DFT results

At the r2SCAN level, orthorhombic Zr2Zn3Al in Pmm2 shows a formation enthalpy of -0.43 eV atom⁻¹.
According to r2SCAN, cubic Ag6SnWS8 in F-43m has a formation enthalpy of -0.30 eV atom⁻¹.
At the r2SCAN+rVV10 level, M'-YTaO4 shows a formation enthalpy of -3.62 eV atom⁻¹. Experimentally, it has a formation enthalpy of -2067 kJ/mol (M' monoclinic, powder, 298 K, oxide melt solution calorimetry with literature oxide enthalpies).
At the r2SCAN level, orthorhombic Sc2HfO5 in Cmc21 shows a formation enthalpy of -3.84 eV atom⁻¹.
At the vdW-DF-cx level, BaMg6Zn2 in P2/m shows a formation enthalpy of -0.01 eV atom⁻¹.
At the r2SCAN level, orthorhombic Ba4Zn3Ga in Pmm2 shows a formation enthalpy of -0.26 eV atom⁻¹.
At the r2SCAN+rVV10 level, orthorhombic Li2CdI4 in Pnma shows a formation enthalpy of -1.07 eV atom⁻¹.
According to r2SCAN+U, triclinic Al9CrO12(BO3)2 in P1 has a formation enthalpy of -3.20 eV atom⁻¹.
At the HSE06 level, HgBe2Te3 in Cc shows a formation enthalpy of -0.39 eV atom⁻¹.
According to r2SCAN, orthorhombic Hg2TeO5 in Pna21 has a formation enthalpy of -0.74 eV atom⁻¹.
At the HSE06 level, rhombohedral KTbO2 in R-3m shows a formation enthalpy of -2.81 eV atom⁻¹.
According to r2SCAN+U, monoclinic Ba2CoO4 in P21/c has a formation enthalpy of -2.26 eV atom⁻¹.
According to r2SCAN, orthorhombic PrSn2 in Cmmm has a formation enthalpy of -0.68 eV atom⁻¹.
According to r2SCAN, rhombohedral Sc7BCl12 in R3 (non-spin-polarized) has a formation enthalpy of -2.14 eV atom⁻¹.
At the r2SCAN level, trigonal HfTa3C2 in P3m1 shows a formation enthalpy of -0.69 eV atom⁻¹.
At the r2SCAN level, orthorhombic RbBePO4 in Pna21 shows a formation enthalpy of -2.70 eV atom⁻¹.
At the r2SCAN level, PbTaS2 in P63/mmc shows a formation enthalpy of -1.01 eV atom⁻¹.
According to r2SCAN, orthorhombic La2Zn3Ge6 in Cmcm has a formation enthalpy of -0.49 eV atom⁻¹.
According to r2SCAN, La5Pt6 in Cmmm has a formation enthalpy of -1.23 eV atom⁻¹.
At the r2SCAN level, orthorhombic TiRh2 in Cmmm shows a formation enthalpy of -0.76 eV atom⁻¹.
At the r2SCAN level, orthorhombic Zr2NbC3 in Pnma shows a formation enthalpy of -0.89 eV atom⁻¹.
At the PBEsol level, tetragonal Sc5Bi4Te in I4/m shows a formation enthalpy of -0.84 eV atom⁻¹.
According to r2SCAN, tetragonal NaTbO2 in I41/amd has a formation enthalpy of -3.05 eV atom⁻¹.
At the r2SCAN level, trigonal Sr5Bi2Te2S6 in P-3m1 shows a formation enthalpy of -1.75 eV atom⁻¹.
According to r2SCAN+rVV10, triclinic Mg4CoNi2C5 in P-1 has a formation enthalpy of 0.12 eV atom⁻¹.
According to r2SCAN, orthorhombic Ti4ZnN2 in Cmcm has a formation enthalpy of -1.29 eV atom⁻¹.
At the r2SCAN+rVV10 level, tetragonal Ti4N5 in I4/m shows a formation enthalpy of -1.81 eV atom⁻¹.
At the r2SCAN level, Cr3Si-type Mo3Pt shows a formation enthalpy of -0.10 eV atom⁻¹.
According to r2SCAN, orthorhombic Sc4HfN5 in Immm has a formation enthalpy of -2.19 eV atom⁻¹.
According to r2SCANh, orthorhombic Bi2TiO5 in Cmc21 has a formation enthalpy of -2.06 eV atom⁻¹.
At the vdW-DF-cx level, hexagonal Bi2Ge2Te5 in P-3m1 shows a formation enthalpy of -0.16 eV atom⁻¹. In the lab, it shows a formation enthalpy of -210 kJ/mol (powder, 298 K, EMF of concentration cells).
At the r2SCAN level, orthorhombic Sc3GeSe2 in Immm shows a formation enthalpy of -1.61 eV atom⁻¹.